r²SCAN gives Ge7Si (space group No. 156) ((0001) plane strained biaxially by +2%) an average volume per atom of 23 Å³ per atom. rigid-ion Morse (force field) gives GeSi3O8 (space group No. 47) ((001) plane strained biaxially by +0.8%) an average volume per atom of 9 Å³ per atom. BKS (force field) gives SiO2 (space group No. 12) an average volume per atom of 9 Å³ per atom. In the lab, SiO2 (P3221) shows a volume of 12.56 Å³/atom (diffraction). GGA-PBEsol predicts that rock-salt NaBr (space group No. 225) has an average volume per atom of 26 Å³ per atom. In experiments on it, the volume is 26.64 Å³/atom (diffraction). PET-OMAD-S+D3(BJ) (machine-learned potential) predicts that Si2GeN4 (space group No. 11) (uniaxial strain ε = +2% along [010]) has an average volume per atom of 11 Å³ per atom. GGA-PBE predicts that Bi2Tl (space group No. 191) has an average volume per atom of 33 Å³ per atom. GGA-PBE predicts that Bi2Cs (space group No. 227) has an average volume per atom of 40 Å³ per atom. rev-vdW-DF2 gives HfSSe (space group No. 10) (uniaxial strain ε = -1% along [001]) an average volume per atom of 23 Å³ per atom. r²SCAN gives CoHg2MgO4 (space group No. 8) an average volume per atom of 14 Å³ per atom. PBE+D3(BJ) predicts that BAlSb2 (space group No. 160) has an average volume per atom of 23 Å³ per atom. SevenNet-0 (machine-learned potential) gives Ti3Sb (space group No. 223) an average volume per atom of 18 Å³ per atom. Experiment gives it a volume of 17.76 Å³/atom (diffraction). GGA-PBE predicts that TaTiN2 (space group Imm2) has an average volume per atom of 10 Å³ per atom. GGA-PBEsol gives Tl2ClI (space group R-3m) an average volume per atom of 36 Å³ per atom. GGA-PBE gives NbLiSO (space group No. 25) (uniaxial strain ε = -1.6% along [100]) an average volume per atom of 15 Å³ per atom. MACE-MPA-0 (machine-learned potential) gives AlGa3N2As2 (space group No. 35) (remark: doubtful: it relaxed to a cell whose proportions differ from the given one's by over 8%) an average volume per atom of 17 Å³ per atom. GGA-PBEsol predicts that AlSb (space group No. 63) has an average volume per atom of 22 Å³ per atom. As measured, AlSb (F-43m) has a volume of 28.86 Å³/atom (diffraction). GGA-PBEsol predicts that wurtzite AlN (space group No. 186) (uniaxial strain ε = +2% along [0001]) has an average volume per atom of 11 Å³ per atom. As measured, unstrained AlN (P63mc) has a volume of 10.43 Å³/atom (diffraction). PET-OMAD-S (machine-learned potential) gives TaBiBa2O6 (space group No. 12) an average volume per atom of 16 Å³ per atom. GGA-PBE gives CuSO4 (space group No. 82) an average volume per atom of 14 Å³ per atom. Measurements on CuSO4 (Pnma) find a volume of 11.36 Å³/atom (diffraction). GGA-PBE predicts that FeRh3AsP2 (space group Pnma) has an average volume per atom of 14 Å³ per atom. r²SCAN predicts that Nb2VN3 (space group No. 189) has an average volume per atom of 10 Å³ per atom. SevenNet-0 (machine-learned potential) gives CrCuTe2 (space group No. 115) (uniaxial strain ε = +2% along [100]) an average volume per atom of 28 Å³ per atom. GGA-PBEsol predicts that GeBi2Se2Te2 (space group Imm2) (at 2 GPa) has an average volume per atom of 29 Å³ per atom. r²SCAN predicts that Chevrel-phase Mo6BaS8 ((0001) plane strained biaxially by -1.5%) has an average volume per atom of 20 Å³ per atom. Experimentally, unstrained Mo6BaS8 (R-3) has a volume of 19.54 Å³/atom (177 K, diffraction).